Calculated properties

When In2GaAl3As6 (P3m1) is calculated with PBEsol0, the computed electronic band gap is 1.6 eV.
In the lab, GaAlO3 (alloy, R-3c) shows a band gap of 6.45 eV (film, XPS energy-loss onset). We ran BLYP+D3(BJ) on GaAlO3 (Cm) (under biaxial strain of +3% in the (100) plane, other dimensions fixed) and found that its computed electronic band gap is 2.7 eV.
In the lab, GaAs (phase not stated) shows a band gap of 1.42 eV (approximate, undoped). When wurtzite GaAs (P63mc) (+2.4% biaxial strain in the (0001) plane) is calculated with PBEsol0, the computed electronic band gap is 1.4 eV.
We ran MS2 on FeCoNi2B2 (Fmm2) and found that its computed electronic band gap is 0.0 eV.
When K2SrSnBr6 (P4/m) (under an applied pressure of 4 GPa) is calculated with PBEsol, the computed electronic band gap is 1.4 eV.
When Se2MoO9 (Cmmm) is calculated with PBEsol, the computed electronic band gap is 0.0 eV.
When a sheet of Sn3Se4S2 (-2% uniaxial strain in its plane, at right angles to a shortest lattice vector) is calculated with HSE06@PBE, the computed electronic band gap is 1.6 eV.
We ran GFN1-xTB (tight binding) on Ge9Si7 (Pm) (+2.4% biaxial strain in the (100) plane) (remark: doubtful: so small a gap may close between the k-points) and found that its computed electronic band gap is 0.1 eV.
Experimentally, BaSe (Fm-3m) has a band gap of 3.42 eV (NaCl structure, 2 K, indirect, X-Gamma). We ran HSE06@PBE on rock-salt BaSe (Fm-3m) and found that its computed electronic band gap is 2.7 eV.
We ran PBE on SnWSe4 (P2/m) (under an applied pressure of 2 GPa) and found that its computed electronic band gap is 0.0 eV.
When Ga7AlP3As5 (Cm) (+3% uniaxial strain parallel to [001]) is calculated with PBE, the computed electronic band gap is 0.5 eV.
We ran HSE06@PBE on Ta3NbO10 (Pmm2) and found that its computed electronic band gap is 3.7 eV.
When KRbCu2O3 (R-3m) (same cell size and shape as KRbSn2O3) is calculated with r²SCAN, the computed electronic band gap is 0.0 eV.
When Ba2TiSnO6 (P4/mmm) (-3% biaxial strain in the (110) plane) is calculated with PBE+U, the computed electronic band gap is 1.9 eV.
We ran HSE06 on KLaZr2O6 (I-42m) (under an applied pressure of 3 GPa) and found that its computed electronic band gap is 5.5 eV.
We ran PBE0@PBE on In3AlGa2N6 (P31m) (+1.5% uniaxial strain parallel to [0001]) and found that its computed electronic band gap is 2.1 eV.
When SbB2N3 (Amm2) is calculated with rev-vdW-DF2, the computed electronic band gap is 0.0 eV.
We ran PBE on PtCu5Sn6 (C2/m) (+2% (001) biaxial strain) and found that its computed electronic band gap is 0.0 eV.
When MoSSe (P3m1) is measured, the optical gap is 1.68 eV (film, 1 layer, photoluminescence). When MoSSe (P-6m2) (uniaxial [1-100] strain of -2.4%, laterally clamped) is calculated with HSE06@PBE, the computed electronic band gap is 1.2 eV.
Experiment gives Sn2S3 (Pnma) a band gap of 1.1 eV (single crystal, 300 K, indirect, XPS and IPES). When ottemannite ditin trisulfide is calculated with HSEsol, the computed electronic band gap is 1.1 eV.
We ran WC on Fe5CoB6 (Amm2) and found that its computed electronic band gap is 0.0 eV.
In the lab, MnSe (NaCl type, Fm-3m) shows a band gap of 2.5 eV. When manganese monoselenide (R-3m) is calculated with AM05+U, the computed electronic band gap is 1.5 eV.
We ran HSE03 on SnSiO4 (P6_3mc) and found that its computed electronic band gap is 4.3 eV.
When AgAlSi2N4 (I-4) is calculated with PBE, the computed electronic band gap is 1.7 eV.